Simulation summary

ordered In0.5Al0.5N (R3m) was studied in PBE0@PBE, where its calculated smallest direct gap equals 2.518 eV. Experimentally, In0.5Al0.5N (alloy, wurtzite, P63mc) has an optical gap of 2.56 eV (film, sputtered on sapphire, degenerate n-type 10^20-10^21 cm-3, Burstein-Moss shifted).
Within r2SCAN, delta-AuSn (P63/mmc) (+2% uniaxial strain along [11-20], other dimensions held) is found to have a calculated E_gap of 0.00 eV. In the lab, unstrained AuSn (B8_1, P63/mmc) shows a band gap of 0 eV (a metal, no gap).
SrPdZnGe2 (I-4m2) was studied in PET-OMat-S (machine-learned potential), where its bulk modulus equals 65 GPa.
Within r2SCAN, ordered Sc0.5Al0.5N (Cm) (-1.5% biaxial strain in the (010) plane, other dimensions held) is found to have an avg. NN distance rNN of 1.916 Å, a shortest Al–neighbor distance in the first coordination shell of 1.836 Å and a distance from Al to its farthest first-shell neighbor of 1.941 Å.
Within PBEsol+D3, wurtzite AlN (+1.6% uniaxial strain along [0001]) (remark: without LO-TO splitting) is found to have a maximum zone-center phonon frequency (no LO-TO splitting) of 720 1/cm. When AlN (F-43m) is measured, the highest zone-centre phonon is 646 cm⁻¹ (film, infrared spectroscopic ellipsometry).
Within PBEsol, MoK2Cl6 (Fm-3m) (+2.25% biaxial strain in the (111) plane) is found to have a V/N of 26.0 A^3/atom. In experiments on unstrained MoK2Cl6 (Fm-3m), the volume is 26.55 Å³/atom (diffraction).
AlB2N3 (C2/m) (at 1 GPa) was studied in LDA, where its V/N equals 9.5 A^3/atom.
NbTaMn2O7 (Cmc21) was studied in PBE+U, where its calculated band gap on the k-point mesh, which may exceed the true gap (0 if below 0.1 eV) equals 2.49 eV.